According to r2SCAN meta-GGA, rock-salt MgTe has a volume of 26.3 Å³/atom. As measured, MgTe (P63mc) has a volume of 33.00 Å³/atom (diffraction).
According to DFT (PBE), a (100) slab of CaAg (Cmcm) (8.2 Å film) has a work function of 2.91 eV.
At the HSE06@PBE level, a slab cut parallel to the (100) plane of HfO₂ (about 12 Å thick, with Se for the outermost O) shows a computed band gap of 1.30 eV.
According to DFT (PBE), an arsenic-for-bismuth substitution in NiAs-type NiBi (P6₃/mmc) (1 in 16) has a density of states within about 0.4 eV of the Fermi level of 0.606 states/eV per atom.
At the HSE06@PBE level, a two-dimensional structure of ordered SnS₁.₅Se₀.₅ (Pm) (2 layers) shows an ionization energy of 6.72 eV.
According to DFT (PBEsol), a (110) slab of MnFeNi (Pmmm) (6.0 Å film) (remark: doubtful) has a surface energy of 2.55 J/m2.
At the SevenNet-0 (machine-learned potential) level, V₂WTi (Fm3̄m) shows a formation energy of -0.14 eV/atom.
At the PET-MAD-S 1.6 (machine-learned potential) level, the (100) surface of TiWO5 (Pmn21) (7.6 Å film) shows a surface energy of 0.52 J/m2.